Simulation summary

We ran PBEsol on ScAlN2 [R3m] (at 8 GPa) (remark: doubtful) and found that its hole effective mass mh* harmonically averaged over directions is 2.203 mₑ.
We ran r²SCAN+rVV10 on Na2CaPbCl6 [R3] (remark: doubtful) and found that its hole effective mass mh* harmonically averaged over directions is 8.088 mₑ.
We ran r²SCAN+D3(BJ)+SOC on RbZnLuBr6 [P312] and found that its hole effective mass mh* harmonically averaged over directions is 1.339 mₑ.
When NaCaTeI [R3m] is calculated with LDA, the hole effective mass mh* harmonically averaged over directions is 0.697 mₑ.
When NaICl2 [R-3m] is calculated with r2SCAN, the hole effective mass mh* harmonically averaged over directions is 1.745 mₑ.
We ran PBEsol+D3(BJ) on Sr2P2O2S3 [C2/m] and found that its hole effective mass mh* harmonically averaged over directions is 0.341 mₑ.
We ran PBEsol+U on LaYV2O8 [I-4m2] (remark: doubtful) and found that its hole effective mass mh* harmonically averaged over directions is 4.029 mₑ.
We ran TASK on MgGa2SnN4 [I-42m] and found that its hole effective mass mh* harmonically averaged over directions is 0.456 mₑ.
When BaSrHfPtO6 [Cm] is calculated with r²SCAN+D3(BJ)-ATM (remark: doubtful), the hole effective mass mh* harmonically averaged over directions is 2.132 mₑ.
We ran PBEsol on CdMg2SO2 [Cm] (remark: doubtful) and found that its hole effective mass mh* harmonically averaged over directions is 0.515 mₑ.
When Li2HgSnSSe3 [Cm] is calculated with LDA, the hole effective mass mh* harmonically averaged over directions is 0.341 mₑ.
As measured, CoC2N2S2 (C2/m) has an ordered moment of 3.018 μB (for Co, 1.5 K, powder neutron diffraction). When CoC2N2S2 [P-1] is calculated with HSE06, the hole effective mass mh* harmonically averaged over directions is 1.349 mₑ and the largest on-site spin moment is 0.921 Bohr magnetons.
When Li2YSbTeSe3 [Pm] is calculated with rMGGAC, the hole effective mass mh* harmonically averaged over directions is 0.361 mₑ.
We ran mBJ on ordered AlP0.75As0.25 [Amm2] and found that its hole effective mass mh* harmonically averaged over directions is 0.403 mₑ.
We ran r²SCAN+SOC on ordered ZnS0.2Te0.8 [R3m] and found that its hole effective mass mh* harmonically averaged over directions is 0.211 mₑ.
We ran BLYP on Pb4SnTe5 [I4/mmm] and found that its hole effective mass mh* harmonically averaged over directions is 0.199 mₑ.
When Sr3Al2O6 [I4/mmm] is calculated with r2SCAN, the hole effective mass mh* harmonically averaged over directions is 1.085 mₑ.
We ran vdW-DF3-opt1 on Ba3ZrSn2O9 [P-3m1] and found that its hole effective mass mh* harmonically averaged over directions is 1.119 mₑ.
We ran PBEsol on RbYSeTe [R3m] and found that its hole effective mass mh* harmonically averaged over directions is 0.359 mₑ, its isotropic shear modulus μ (Hill approximation) is 20.74 GPa, its polycrystalline Young's modulus (Hill) is 51.76 GPa, its C11 is 64.27 GPa and its C12 is 17.88 GPa.
We ran r2SCAN on In2CS [P-4m2] and found that its hole effective mass mh* harmonically averaged over directions is 0.204 mₑ.
When CsRb2Au3As2 [R-3m] is calculated with LDA, the hole effective mass mh* harmonically averaged over directions is 0.285 mₑ.
We ran rev-vdW-DF2 on Sr3PbTe4 [Pmmm] (remark: doubtful) and found that its hole effective mass mh* harmonically averaged over directions is 0.211 mₑ.
We ran mBJ on Na5Li3O4 [P-43m] (remark: doubtful) and found that its hole effective mass mh* harmonically averaged over directions is 2.977 mₑ.
We ran vdW-DF3-opt2 on ordered Cs0.5Rb0.5LiHgSe2 [Cmm2] (remark: doubtful) and found that its hole effective mass mh* harmonically averaged over directions is 1.246 mₑ.
When Cd2MnTe3 [P63mc] is calculated with HISS (remark: not the ground state), the hole effective mass mh* harmonically averaged over directions is 0.307 mₑ and the largest on-site spin moment is 4.727 Bohr magnetons.
When NaCaP [F-43m] is calculated with PBEsol (remark: doubtful), the hole effective mass mh* harmonically averaged over directions is 3.347 mₑ.
We ran r²SCAN+rVV10 on Hf2PtS2Se4 [P3m1] and found that its hole effective mass mh* harmonically averaged over directions is 0.282 mₑ, its isotropic shear modulus μ (Hill approximation) is 27.66 GPa, its polycrystalline Young's modulus (Hill) is 67.34 GPa, its C11 is 147.3 GPa and its C12 is 33.21 GPa.
When RbNaTeBr4Cl2 [C2] is calculated with rSCAN (remark: doubtful), the hole effective mass mh* harmonically averaged over directions is 4.598 mₑ.
We ran r2SCAN on NbGaBr6 [R-3] (remark: doubtful) and found that its hole effective mass mh* harmonically averaged over directions is 1.311 mₑ.
We ran optB88-vdW on BaSrTiTe4 [P21/m] (remark: doubtful) and found that its hole effective mass mh* harmonically averaged over directions is 0.392 mₑ.
When KRhS2 [P-3m1] is calculated with PBEsol, the hole effective mass mh* harmonically averaged over directions is 1.255 mₑ, the isotropic shear modulus μ (Hill approximation) is 37.66 GPa, the polycrystalline Young's modulus (Hill) is 96.31 GPa, the C11 is 140.8 GPa and the C12 is 53.55 GPa.
We ran LDA (VWN) on MgAg2Te2 [P-3m1] and found that its hole effective mass mh* harmonically averaged over directions is 0.513 mₑ.